First-principles data

Within SevenNet-0 (machine-learned potential), Pb4SnS3Se2 [Cm] is found to have a volume of 28 A^3/atom.

CaAgCu2Ni2 [Imm2] was studied in HSE06 hybrid DFT, where its volume equals 15 A^3/atom.

ordered Sc2Zn3Si0.5Ge0.5 [Fmm2] was studied in r2SCAN meta-GGA, where its volume equals 17 A^3/atom.

Ti2Ta5 [I4/mmm] was studied in GGA-PBEsol, where its volume equals 17 A^3/atom.

Within GGA-PBEsol, MgAc2O4 [I4/mmm] is found to have a volume of 14 A^3/atom.

Rb2NiCl5 [I4mm] was studied in r2SCAN meta-GGA, where its volume equals 29 A^3/atom.

LaScPt2Ge2 [P-3m1] was studied in GGA-PBEsol, where its volume equals 19 A^3/atom.

Within rVV10, TiSn4S9Se [Cm] is found to have a volume of 23 A^3/atom.

MgYGe [I4/mmm] was studied in AM05, where its volume equals 22 A^3/atom.

LaRh2NiGa4 [R-3m] was studied in PET-OMat-S (machine-learned potential), where its volume equals 17 A^3/atom.

Within SevenNet-l3i5 (machine-learned potential), Nb6FePd [Pm-3] is found to have a volume of 17 A^3/atom.

Within MACE-MPA-0 (machine-learned potential), PtGe2 [Fm-3m] is found to have a volume of 19 A^3/atom. When PtGe2 (Pnnm) is measured, the volume is 17.39 Å³/atom (diffraction).